{"compound": "LaCu2P2", "space_group": "I4/mmm", "method": "HSEsol", "calculated E_gap [eV]": 0.00}
{"compound": "YCuZn", "space_group": "C2/m", "method": "MACE-MPA-0 (machine-learned potential)", "compression modulus [GPa]": 68}
{"compound": "WSn3S6Te2", "space_group": "P3m1", "method": "rVV10", "remark": "without LO-TO splitting", "highest optical phonon frequency at Γ [1/cm]": 334}
{"compound": "half-Heusler TiPtGe", "system": "under uniaxial strain of +2% in the [001] direction", "method": "DSH", "calculated minimum direct band gap [eV]": 2.387}
{"compound": "MgTe", "space_group": "R-3m", "system": "-2% uniaxial strain along [11-20]", "method": "vdW-DF", "remark": "without LO-TO splitting", "highest optical phonon frequency at Γ [1/cm]": 248}
{"compound": "LuScAsTe", "space_group": "R3m", "method": "r²SCAN", "ρ(300 K) [μΩ-cm]": 45.0}
{"compound": "delafossite copper indium oxide", "space_group": "R-3m", "method": "PBE0", "calculated minimum direct band gap [eV]": 3.399}
{"compound": "FeCo2PtN", "space_group": "P4/mmm", "method": "GGA-PBEsol", "total magnetic moment per atom [μB/atom]": 1.19}
{"compound": "AuBiAs", "space_group": "P3m1", "method": "LDA", "density of states within about 0.2 eV of the Fermi energy [states/eV per atom]": 0.481, "average v_F [10⁵ m/s]": 8.804}
{"compound": "ZrV2N", "space_group": "P4/nmm", "method": "rSCAN", "density of states within about 0.2 eV of the Fermi energy [states/eV per atom]": 0.833}
{"compound": "Mg2Cd2Zn2Te5Se", "space_group": "C2", "method": "GGA-PBEsol", "remark": "doubtful", "static relative permittivity": 10.4}
{"compound": "AcZn2VN4", "space_group": "I-42m", "system": "under uniaxial strain of -2% in the [001] direction", "method": "HSE06", "calculated E_gap [eV]": 2.41}
{"compound": "Ba2NH (barium hydride nitride)", "space_group": "P-3m1", "method": "HISS+SOC", "mean atomic volume [Å³/atom]": 22.9, "expt.": "Ba2NH (R-3m): volume 23.97 Å³/atom (293 K, diffraction)"}
{"compound": "NaScTi2O6", "space_group": "R3", "method": "MACE-MPA-0 (machine-learned potential)", "single-crystal elastic constant C44 [GPa]": 44.22, "highest Γ-point phonon frequency of the simulation cell [1/cm]": 785.0, "Hill-averaged Poisson ratio": 0.298, "longitudinal sound velocity v_l (polycrystalline) [km/s]": 7.279, "aggregate shear-wave velocity V_S [km/s]": 3.907, "θ_D^el [K]": 578.9}
{"compound": "Sc2O", "space_group": "Fddd", "method": "GGA-PBEsol", "density of states within about 0.4 eV of the Fermi energy [states/eV per atom]": 0.743}
{"compound": "AlB4N3P2", "space_group": "R3m", "system": "-3% equibiaxial strain in (0001)", "method": "GGA-PBEsol", "strain energy [meV/atom]": 26.95, "average in-plane normal stress (+ tensile, − compressive) [GPa]": -16.68}